Calculated properties

| Formula | Space group | Case | Method | Remark | Result | experiment |
|---|---|---|---|---|---|---|
| tetragonal Sr2CoVO6 | P4/mmm | external pressure of 4 GPa | GGA-PBEsol | doubtful | maximum site-projected spin moment 1.503 μB | - |
| cubic Na2Zn3Te4 | P-43m | ε_biax = +1% in the (111) plane, all other strains zero | HSE06@PBE | - | theoretical direct band gap 1.790 eV | - |
| rhombohedral HfGeSi4N8 | R3m | -2% (10-10) biaxial strain | DFT-LDA | - | theoretical band gap 1.37 eV | - |
| 4H-Ag | - | +1.2% (0001) biaxial strain | vdW-DF-cx | - | N(E) within ~0.2 eV of EF 0.270 states/eV per atom; ⟨vF⟩ 13.80 10⁵ m/s; mean in-plane stress σ∥ (positive = tensile) 2.267 GPa | - |
| YTaO4 | P21 | +1% biaxial strain in the (010) plane | GGA-PBE | - | volume 12.3 Å³/atom | unstrained YTaO4 (P2/c): volume = 12.25 Å³/atom (diffraction) |
| monoclinic Ga3Al4P4As3 | Cm | cell parameters taken from In3Al4P4As3 | GGA-PBE | - | ⟨dNN⟩ 2.487 Å; average Ga-site bond length (4 nearest neighbors) 2.509 Å | - |
| ZrSi2N4 | Cc | - | PET-OMAD-S (machine-learned potential) | - | volume 10.7 Å³/atom | - |
| PtSTe | - | two-dimensional crystal | GGA-PBEsol | - | ⟨dNN⟩ 2.513 Å; average Pt-site bond length (6 nearest neighbors) 2.565 Å | - |
| polar orthorhombic ZrO2 | - | under uniaxial strain of -2.4% in the [100] direction | r²SCAN | - | theoretical band gap 4.32 eV | unstrained ZrO2 (P21/c): band gap = 5.3 eV |
| fluorite-type SnO2 | Fm-3m | - | GGA-PBE | - | N(E) within ~0.2 eV of EF 0.028 states/eV per atom | - |
| tetragonal Cs2MgH2F2 | I4/mmm | under uniaxial strain of +3% in the [001] direction | GGA-PBEsol | - | strain averaged over the two transverse directions -0.340 % | - |
| trigonal Mg3P2 | P-3m1 | +0.5% (0001) biaxial strain | GW (G₀W₀@LDA) | - | theoretical band gap 1.93 eV | unstrained Mg3P2 (Ia-3): band gap = 1.6 eV (approximate value) |
| rhombohedral BaTiO3 | - | +1% (0001) biaxial strain | GGA-PBE | - | theoretical band gap 2.61 eV | BaTiO3 (P4mm): band gap = 3.3 eV (n-type) |
| TiO2-B | - | -0.75% (100) biaxial strain | GFN1-xTB (tight binding) | doubtful | average electron effective mass 2.43 m₀ | unstrained TiO2 (anatase, I41/amd): electron mass = 1 m_e (approximate) |
| GaB3N2P2 | Imm2 | - | GFN1-xTB (tight binding) | without LO-TO splitting | highest phonon wavenumber at q = 0 (without LO–TO splitting) 1209 cm⁻¹ | - |
| monoclinic ordered Ge0.25Si0.75O2 | P2/m | +2% (001) biaxial strain | GGA-PBEsol | - | mh* (harmonic average over directions) 1.276 m₀; strain energy 10.25 meV per atom; mean in-plane stress σ∥ (positive = tensile) 10.24 GPa | - |
| GeO2 | I41/amd | - | MACE-MPA-0 (machine-learned potential) | without LO-TO splitting | highest phonon wavenumber at q = 0 (without LO–TO splitting) 746 cm⁻¹ | GeO2 (rutile, P42/mnm): highest zone-centre phonon = 870 cm⁻¹ (single crystal, B2g, Raman) |
| orthorhombic Ta2S5 | Cmmm | - | r²SCAN | - | N(E) within ~0.2 eV of EF 0.504 states/eV per atom | - |
| rhombohedral CdGeTi2O6 | R3 | cell parameters taken from MgGeTi2O6 | GGA-PBE | - | lowest q = 0 optical phonon frequency ν_opt (minus sign if imaginary) 117.8 cm⁻¹ | - |
| hexagonal WMoS2Te2 | P-6m2 | +0.5% (10-10) biaxial strain | rev-vdW-DF2 | - | volume 21.5 Å³/atom | - |
| orthorhombic Si2N2O | Cmc2_1 | - | DFT-LDA | - | theoretical band gap 4.95 eV | - |
| orthorhombic ordered Hf0.25Ti0.75Si | Pmn2_1 | - | GGA-PBEsol | - | theoretical band gap 0.00 eV | - |
| trigonal Cs2PdC2 | P-3m1 | - | PET-OMat-S+D3(BJ) (machine-learned potential) | - | Voigt–Reuss–Hill shear modulus 12.69 GPa; aggregate Young's modulus Y (VRH) 33.47 GPa; elastic constant C11 33.48 GPa; elastic constant C12 18.78 GPa; elastic constant C13 6.75 GPa; elastic constant C33 202.1 GPa | - |
| Sn2Sb2Se5 | Cm | +2.4% biaxial strain in the (001) plane, other dimensions held | PET-OMat-S (machine-learned potential) | - | strain energy 8.061 meV per atom; mean in-plane stress σ∥ (positive = tensile) 1.675 GPa | - |
| tetragonal Pb2HfZrO6 | P4/mmm | - | MACE-MPA-0 (machine-learned potential) | - | volume 14.6 Å³/atom | - |
| hexagonal TiMoTe4 | P-6m2 | ε_biax = +3% in the (0001) plane, all other strains zero | DFT-LDA | - | N(E) within ~0.2 eV of EF 0.339 states/eV per atom | - |
| InGa2P3 | I-4m2 | -3.6% uniaxial strain along [100] | rev-vdW-DF2 | - | volume 22.1 Å³/atom | - |
| paraelectric LiNbO3 | R-3c | -1.5% biaxial strain in the (0001) plane | DFT-LDA | - | volume 10.1 Å³/atom | unstrained LiNbO3 (R-3c): volume = 10.29 Å³/atom (diffraction) |
| rhombohedral PbMgS2 | R-3m | - | DFT-LDA | - | volume 21.2 Å³/atom | - |
| tetragonal CoNi3 | I4/mmm | uniaxially strained by +3% along [001], zero transverse strain | GGA-PBEsol | - | net spin moment 0.90 Bohr magnetons per atom | unstrained Co0.25Ni0.75 (alloy, Fm-3m): saturation moment per atom = 0.89 μB |
| trigonal AgPd | P3m1 | +1.2% (11-20) biaxial strain | GGA-PBE | - | volume 16.7 Å³/atom | - |
| MoSeTe | - | two-dimensional crystal, strained -2.4% along both in-plane axes | GGA-PBEsol | - | strain energy 16.32 meV per atom; average in-plane stress σ2D (+ tensile, − compressive) -3.381 N/m | - |